Calculated properties

* CaFe2PAs (space group I4mm): LDA min. optical phonon freq. at Γ (imag. as negative) 193.1 1/cm
* ordered Al0.6Ga0.4P0.6As0.4 (space group Cm), neutral Al vacancy (next to 4 As), 30-atom cell: LDA (remark: doubtful) total spin moment per cell 0.232 μ_B, maximum site-projected spin moment 0.059 μ_B
* CdAl5(001) surface (space group P2/m), 14.4 Å film: WC N(E) within ~0.2 eV of EF 0.412 states/eV per atom
* NbWSe4 (space group C2/m): PBE+D3(BJ) (remark: doubtful) N(E) within ~0.4 eV of EF 0.458 states/eV per atom
* CsBiF6, (11-20)-oriented slab, about 8 Å thick, with H for the outermost F: PBEsol VBM depth below vacuum 8.22 eV
* rock salt HfN(110) surface (space group Fm-3m), 7.9 Å film: PBE (remark: doubtful: it includes the strain energy of another functional's geometry) E_surf 2.82 J m⁻²
* InAlS3 (space group R3c), substitutional Br impurity at the S site, 1 in 18: LDA (remark: doubtful: it includes the strain energy of another functional's geometry) substitution energy 0.91 eV
* 4H-Ge(0001) surface, 6.7 Å film, hydrogen-capped: LDA surface formation energy with respect to the bulk and H2 molecules 0.142 J m⁻²
* Ta2CS(11-20) surface (space group R-3m), 8.1 Å film: r²SCAN N(E) within ~0.2 eV of EF 0.489 states/eV per atom
* WReSe4 (space group Cm), sheet, 3 layers: r²SCAN work function 4.28 eV
* MoSiC2 (space group P3m1), substitutional B impurity at the C site (site 4 of 6), 1 in 24: PBEsol N(E) within ~0.4 eV of EF 0.453 states/eV per atom
* 1T-SnSe2, 2D form, 2 layers: HSEsol calculated lowest direct band-gap energy E_dir 1.544 eV [measured: bulk SnSe2 (P-3m1): smallest direct gap 1.62 eV (optical measurement)]
* ZrSiS(100) surface (space group P4/nmm), 8.9 Å film: r²SCAN work function 4.54 eV
* TiSi, (100) film, about 13 Å thick, with Al for the outermost Si: PBEsol N(E) within ~0.2 eV of EF 0.549 states/eV per atom
* PdPBr (space group P2_12_12_1): PET-OMAD-S (machine-learned potential) (remark: without LO-TO splitting) highest phonon wavenumber at q = 0 (without LO–TO splitting) 372 1/cm
* C54 TiGe2(100) surface, 3.8 Å film: PBE N(E) within ~0.2 eV of EF 0.669 states/eV per atom
* C (space group R-3m), 2D form, 2 layers: revTPSS (remark: doubtful) work function 4.18 eV [measured: C (graphene, P63/mmc): work function 4.6 eV (monolayer)]
* BaSnS2, (010)-oriented slab, about 12 Å thick, with Sr for the outermost Ba: HSE06@PBE electron affinity χ 2.03 eV
* wurtzite ZnTe (space group P63mc): MACE-MPA-0 (machine-learned potential) average volume per atom 29.9 Å³ per atom [measured: volume 27.59 Å³/atom (diffraction)]
* Y3In2N5 (space group R-3m): PBE a-axis lattice constant 3.450 Å, unit-cell parameter c 40.83 Å, theoretical density 6.705 g cm⁻³, mean nearest-neighbour distance 2.407 Å, shortest interatomic distance d_min 2.401 Å
* wurtzite AlP(10-10) surface, 6.7 Å film: LAK (remark: doubtful: it includes the strain energy of another functional's geometry) E_surf 0.94 J m⁻²
* PtCuAl4 (space group R-3m), neutral Al vacancy (10-fold site), 24-atom cell: r2SCAN+SOC N(E) within ~0.4 eV of EF 0.337 states/eV per atom
* CdSnGe2Te2 (space group R3m), neutral Te vacancy (next to 3 Sn), 24-atom cell, from the pure elements: PET-OMAD-S (machine-learned potential) (remark: doubtful: it includes the strain energy of another functional's geometry) formation enthalpy 0.74 eV
* InSbSe3, 2D form: r²SCAN work function 5.52 eV